{"compound": "La2Ti2O5Se", "space_group": "P4/mmm", "method": "PBEsol", "mean atomic volume [Å^3/atom]": 14.1}
{"compound": "Al2NP", "space_group": "R3m", "method": "PET-MAD-S 1.6 (machine-learned potential)", "mean atomic volume [Å^3/atom]": 14.9}
{"compound": "Mn6PtNi5", "space_group": "P2/m", "system": "(010) plane strained biaxially by -2.4%", "method": "PET-OMat-S (machine-learned potential)", "mean atomic volume [Å^3/atom]": 12.8}
{"compound": "InGa2P3", "space_group": "Cmc21", "system": "+2% uniaxial strain along [100]", "method": "GFN1-xTB (tight binding)", "mean atomic volume [Å^3/atom]": 23.6}
{"compound": "cerium arsenate (CeAsO4)", "space_group": "I4_1/a", "method": "MACE-MPA-0 (machine-learned potential)", "mean atomic volume [Å^3/atom]": 13.3, "experimental value": "CeAsO4 (P21/c): volume 13.64 Å³/atom (293 K, diffraction)"}
{"compound": "Al3BN4", "space_group": "P3m1", "system": "6 GPa", "method": "LDA", "mean atomic volume [Å^3/atom]": 8.9}
{"compound": "GaAlSb2", "space_group": "R3m", "method": "PBEsol", "mean atomic volume [Å^3/atom]": 29.0}
{"compound": "Cs3As5O9", "space_group": "P31m", "method": "SevenNet-l3i5 (machine-learned potential)", "mean atomic volume [Å^3/atom]": 24.3, "experimental value": "volume 21.95 Å³/atom (diffraction)"}
{"compound": "α-titanium", "space_group": "P6_3/mmc", "method": "SevenNet-0 (machine-learned potential)", "mean atomic volume [Å^3/atom]": 17.4, "experimental value": "volume 17.64 Å³/atom (diffraction)"}
{"compound": "KSbSTe", "space_group": "Pmm2", "method": "rVV10", "mean atomic volume [Å^3/atom]": 31.7}
{"compound": "Ga2SeS", "space_group": "P-6m2", "system": "P-6m2 order with 33% unlike pairs", "method": "PBE+D3(BJ)", "mean atomic volume [Å^3/atom]": 23.1}
{"compound": "L12-ordered Pt3Ni", "method": "PBE", "mean atomic volume [Å^3/atom]": 14.6}